First-principles data

trigonal ordered TaTe1.5Se0.5 (P-3m1) / LDA / density of states within about 0.4 eV of the Fermi level: 0.544 states/eV per atom
rock-salt scandium(III) nitride (Fm-3m), +3% uniaxial strain along [111] / HSEsol / theoretical smallest direct gap: 1.787 eV / energy relative to the unstrained cell: 13.65 meV/atom / uniaxial stress, positive in tension: 13.35 GPa [experimental value: unstrained ScN (rock-salt, Fm-3m): smallest direct gap = 2.1 eV]
rhombohedral CdZnIn4O8 (R3m), +1.6% biaxial strain in the (0001) plane, other dimensions held / r2SCAN+rVV10 / energy relative to the unstrained cell: 7.609 meV/atom / mean in-plane stress, positive in tension: 5.596 GPa
trigonal K2PbSnSb2 (P3m1) / GGA-PBEsol / volume: 36.5 Å³ per atom
tetragonal BeZn4Se5 (I-4) / r²SCAN / volume: 21.5 Å³ per atom
monoclinic ordered Ge0.125Si0.875 (Cm), -2.4% biaxial strain in the (001) plane / LC-ωPBE (remark: without LO-TO splitting) / highest zone-center phonon frequency: 583 cm⁻¹
trigonal Ba3HfZr2O9 (P-3m1) / GGA-PBEsol / theoretical smallest direct gap: 3.442 eV
stannite Ag2CoSnS4, +1.6% biaxial strain in the (100) plane / SevenNet-l3i5 (machine-learned potential) / highest zone-centre vibration of the computed cell: 281.4 cm⁻¹ / energy relative to the unstrained cell: 1.396 meV/atom / mean in-plane stress, positive in tension: 0.613 GPa
hexagonal BaZnOTe (P6_3mc) / HSE / theoretical band gap: 2.98 eV
Sn2Si3C4Ge (R3m) / GGA-PBEsol / theoretical band gap: 0.00 eV
monoclinic ordered AlSe0.75S0.25 (Cm) / HSE06+D3(BJ) / lowest optical phonon at the zone centre (negative if imaginary): 68.75 cm⁻¹
tetragonal ZnSnBi2 (I-42d), -1.5% uniaxial strain along [001] / r²SCAN (remark: without LO-TO splitting) / highest zone-center phonon frequency: 170 cm⁻¹
W2Mo2S7Se (P3m1), -1.5% biaxial strain in the (0001) plane / HSE06+D3(BJ) / lowest optical phonon at the zone centre (negative if imaginary): 24.91 cm⁻¹
B2AsSb (R3m) / r2SCAN+rVV10 / theoretical smallest direct gap: 1.276 eV
Lu4C3 (I-43d) / r²SCAN / density: 11.16 g/cm³ / mean distance to the nearest neighbour: 2.352 Å / lattice constant a: 7.594 Å / mean distance from the Lu site to its 3 nearest neighbours: 2.352 Å
tetragonal Rb2GeF4Br2 (I4/mmm), +2.25% biaxial strain in the (100) plane, other dimensions held / r²SCAN / static dielectric constant: 4.8
Cd3HgSSe3 (Amm2) / MACE-MPA-0 (machine-learned potential) / formation energy: -0.52 eV per atom
orthorhombic PbHg2ZnTe3S (Pmm2) / r²SCAN / mean electron effective mass: 0.19 electron masses
monoclinic Sr4CaCdO6 (C2/m) / OFR2 / energy of mixing from Sr2CdO3 and Sr2CaO3 in the P-3m1 structure: 0.866 meV/atom
monoclinic SbNO (Cc) / rev-vdW-DF2 / theoretical smallest direct gap: 1.476 eV
cubic AgSn2 (Fm-3m), -1.6% biaxial strain in the (111) plane / HSE / lowest optical phonon at the zone centre (negative if imaginary): 76.91 cm⁻¹
defect chalcopyrite cadmium indium telluride, at 1 GPa / vdW-DF3-opt2 / theoretical band gap: 0.75 eV [experimental value: CdIn2Te4 (I-4) at ambient pressure: band gap = 1.27 eV (optical absorption)]
NbMo5 (Cmmm), on the lattice of VMo5 / HISS / theoretical band gap: 0.00 eV
monoclinic Sr2CaPbTe4 (P2/m), +1.5% uniaxial strain along [001] / HSE (remark: without LO-TO splitting) / highest zone-center phonon frequency: 174 cm⁻¹
tetragonal ordered Mg0.75Zn0.25O (P4/mmm) / MS2 (remark: doubtful: it includes the strain energy of another functional's geometry) / formation energy: -2.40 eV per atom
ScNb2B4 (Immm) / PET-OMAD-S (machine-learned potential) (remark: without LO-TO splitting) / highest zone-center phonon frequency: 704 cm⁻¹
hexagonal auric fluoride (P6_322) / PBEsol+D3(BJ) / volume: 14.2 Å³ per atom
triclinic BeCu2SnSeS3 (P1), at 10 GPa / PET-MAD-S 1.6 (machine-learned potential) / lowest optical phonon at the zone centre (negative if imaginary): 57.70 cm⁻¹
tetragonal ordered Hg0.5Zn0.5Te (P-4m2), -1.5% biaxial strain in the (001) plane / GGA-PBEsol / volume: 30.7 Å³ per atom
orthorhombic GaAl3N3P (Amm2), -0.5% uniaxial strain along [010] / GGA-PBEsol / volume: 12.7 Å³ per atom
rhombohedral Nb2VMoC4 (R3m) / GGA-PBEsol / volume: 10.2 Å³ per atom
NbTiGe2 (P2/m) / r²SCAN / resistivity at 300 K: 34.0 μΩ cm